Calculated properties

1. L12 titanium trialuminide (space group No. 221), [110]–[001] shear strain: +1.5%: hybrid DFT (HSE06) (remark: without LO-TO splitting) highest Γ-point phonon frequency 358 cm^-1
2. SnSi₄Ge₂C (space group No. 6), biaxially strained by +1% in the (001) plane: PET-OMAD-S (machine-learned potential) (remark: without LO-TO splitting) highest Γ-point phonon frequency 727 cm^-1
3. Ag₂HgSnSe₄ (space group No. 121): DFT-PBEsol (remark: without LO-TO splitting) highest Γ-point phonon frequency 220 cm^-1
4. CsSrCO₃F (space group No. 187): DFT-PBEsol (remark: without LO-TO splitting) highest Γ-point phonon frequency 1433 cm^-1
5. LiZnBO₃ (space group No. 2): DFT-PBEsol (remark: without LO-TO splitting) highest Γ-point phonon frequency 1276 cm^-1
6. sodium sulfhydrate (NaHS) (space group No. 11): DFT (LDA) (remark: without LO-TO splitting) highest Γ-point phonon frequency 2456 cm^-1
7. CoPt₂Sn (space group No. 123): DFT-PBEsol (remark: not the ground state; without LO-TO splitting) highest Γ-point phonon frequency 205 cm^-1
8. famatinite Cu3SbS4 (space group I-42m), +1.6% biaxial strain in the (100) plane: DFT-PBEsol (remark: without LO-TO splitting) highest Γ-point phonon frequency 301 cm^-1; vs observed: Cu3SbS4 (I-42m): highest zone-centre phonon = 344 cm⁻¹ (film, Raman)
9. Cr₃Cu₂ (space group No. 139), P = 4 GPa: DFT-PBEsol (remark: doubtful; without LO-TO splitting) highest Γ-point phonon frequency 307 cm^-1
10. BaSr₂Sb₂ (space group No. 164): PET-OMAD-S (machine-learned potential) (remark: without LO-TO splitting) highest Γ-point phonon frequency 128 cm^-1
11. gallium(III) antimonide (GaSb) (space group No. 166): DFT (r2SCAN) (remark: without LO-TO splitting) highest Γ-point phonon frequency 247 cm^-1; vs observed: GaSb (F-43m): highest zone-centre phonon = 226 cm⁻¹ (by Raman scattering, on a bulk sample)
12. Cu₂HgSiSe₄ (space group No. 121): PET-OMAD-S (machine-learned potential) (remark: without LO-TO splitting) highest Γ-point phonon frequency 401 cm^-1
13. Hf₃CO₂ (space group No. 71), lattice parameters set to Hf₃CN₂ values: DFT (r2SCAN) (remark: without LO-TO splitting) highest Γ-point phonon frequency 708 cm^-1
14. MgGa₂Te₄ (space group No. 111): PET-OMat-S (machine-learned potential) (remark: without LO-TO splitting) highest Γ-point phonon frequency 256 cm^-1
15. Ti₂Ru₃P₂ (space group No. 160): DFT (r2SCAN) (remark: without LO-TO splitting) highest Γ-point phonon frequency 329 cm^-1
16. LaZrPt₂Ge₂ (space group No. 164): SevenNet-l3i5 (machine-learned potential) (remark: without LO-TO splitting) highest Γ-point phonon frequency 204 cm^-1